Simulation summary

- HfGe (space group No. 216): MS2 (remark: doubtful: the gap is so narrow that the bands may be crossed or inverted) theoretical lowest direct band-gap energy E_dir 0.143 eV
- cubic Ag₂O, +0.8% [110] uniaxial strain: HSE03 theoretical lowest direct band-gap energy E_dir 0.868 eV; vs lab value: Ag2O (Pn-3m): band gap = 1.46 eV (p-type)
- 15R-SiC (space group R3m): HSE theoretical lowest direct band-gap energy E_dir 4.310 eV; vs lab value: SiC (3C, F-43m): smallest direct gap = 6.0 eV (298 K)
- tetragonal BaTiO₃, P = 5 GPa: HSE theoretical lowest direct band-gap energy E_dir 3.641 eV; vs lab value: BaTiO3 (tetragonal, P4mm) at ambient pressure: smallest direct gap = 3.13 eV (single crystal, 298 K, from k^2 extrapolation, optical absorption edge)
- ordered Hf₀.₄Zr₀.₆O₂ (space group No. 139), +2% equibiaxial strain in (001), other strain components zero: GGA-PBEsol theoretical lowest direct band-gap energy E_dir 3.168 eV
- ordered In₀.₂₅Al₀.₇₅N (space group No. 156), [0001] axis strained by -3.6%, remaining dimensions unchanged: HSE06@PBE theoretical lowest direct band-gap energy E_dir 2.902 eV
- Hf2SnSiO8 (space group I-4m2): r²SCAN theoretical lowest direct band-gap energy E_dir 3.929 eV
- MgSiAs₂ (space group No. 33): GGA-PBE theoretical lowest direct band-gap energy E_dir 1.600 eV; vs lab value: MgSiAs2 (I-42d): band gap = 1.83 eV
- LuGaAl₂O₆ (space group No. 146), (10-10)-plane biaxial strain: +1.2%: HSE06@PBE theoretical lowest direct band-gap energy E_dir 5.515 eV
- Pt₃CdSe₄, two-dimensional (2D) nanosheet, keeping the Pt₃GeSe₄ lattice: GGA-PBE theoretical lowest direct band-gap energy E_dir 0.444 eV
- trigonal Te (space group No. 152), +2% equibiaxial strain in (0001), other strain components zero: WC theoretical lowest direct band-gap energy E_dir 0.267 eV; vs lab value: unstrained Te (P3221): band gap = 0.33 eV
- Bi2Se2Te, sheet: rSCAN theoretical lowest direct band-gap energy E_dir 1.705 eV
- NaBiS₂ (space group No. 166), (0001)-plane biaxial strain: +0.75%: DFT-LDA theoretical lowest direct band-gap energy E_dir 1.423 eV; vs lab value: NaBiS2 (alloy, Fm-3m): band gap = 1.4 eV (nanostructure, optical absorption)
- ordered Cd₀.₅Hg₀.₅S (space group No. 115): PBE+D4 theoretical lowest direct band-gap energy E_dir 0.266 eV
- In5GaTe6, sheet: HSE06@PBE theoretical lowest direct band-gap energy E_dir 2.038 eV
- InZnSiN₃ (space group No. 9): HSE06@PBE theoretical lowest direct band-gap energy E_dir 3.213 eV
- Cd₈SSeTe₆ (space group No. 25), (100)-plane biaxial strain: +1%: GGA-PBE theoretical lowest direct band-gap energy E_dir 0.371 eV
- Hf₂GeSiO₈ (space group No. 119), keeping the Hf₂SnSiO₈ lattice: GGA-PBEsol theoretical lowest direct band-gap energy E_dir 4.157 eV
- Pb₃STe₂ (space group No. 139): GGA-PBEsol theoretical lowest direct band-gap energy E_dir 0.170 eV
- Zn₂ZrTiO₆ (space group No. 12): PBE0 theoretical lowest direct band-gap energy E_dir 4.881 eV
- KAu₃S₂ (space group No. 12), keeping the RbAu₃S₂ lattice: HSE06@PBE theoretical lowest direct band-gap energy E_dir 2.313 eV
- Cu₂GaAlO₄ (space group No. 164), -1% [0001] uniaxial strain: GGA-PBE theoretical lowest direct band-gap energy E_dir 2.284 eV
- PbCu₂S₂ (space group No. 139): PBE0 theoretical lowest direct band-gap energy E_dir 1.631 eV
- wurtzite BeO (space group P63mc), +2% uniaxial strain along [11-20]: GW (G0W0@PBE) theoretical lowest direct band-gap energy E_dir 10.20 eV; vs lab value: unstrained BeO (P63mc): band gap = 10.6 eV
- Ba2S3 (space group I41md), +4.5% uniaxial strain along [001]: vdW-DF-cx theoretical lowest direct band-gap energy E_dir 1.343 eV
- Hf3SnO8 (space group P-43m): PBE0 theoretical lowest direct band-gap energy E_dir 6.564 eV
- marcasite-type FeSe₂ (space group No. 58), [010] axis strained by +2.4%, remaining dimensions unchanged: mBJ (remark: doubtful) theoretical lowest direct band-gap energy E_dir 1.449 eV
- Ga₃AlP₂As₂ (space group No. 6), (001)-plane biaxial strain: +0.8%: GLLB-SC theoretical lowest direct band-gap energy E_dir 1.941 eV
- ordered Ga₀.₅Al₀.₅N (space group No. 156): GGA-PBE theoretical lowest direct band-gap energy E_dir 2.544 eV
- Mg₃CdZn₂Se₆ (space group No. 156), [1-100], [0001] shear strain component = +3.38%: HSE06@PBE theoretical lowest direct band-gap energy E_dir 2.045 eV
- HT-clinoenstatite MgSiO₃, +2% [001] uniaxial strain: PBE+D3 theoretical lowest direct band-gap energy E_dir 4.542 eV; vs lab value: unstrained MgSiO3 (enstatite, Pbca): band gap = 8.8 eV (300 K, normal-incidence specular reflectance)
- Sc₃Y₂AlN₆ (space group No. 156): GGA-PBE theoretical lowest direct band-gap energy E_dir 1.720 eV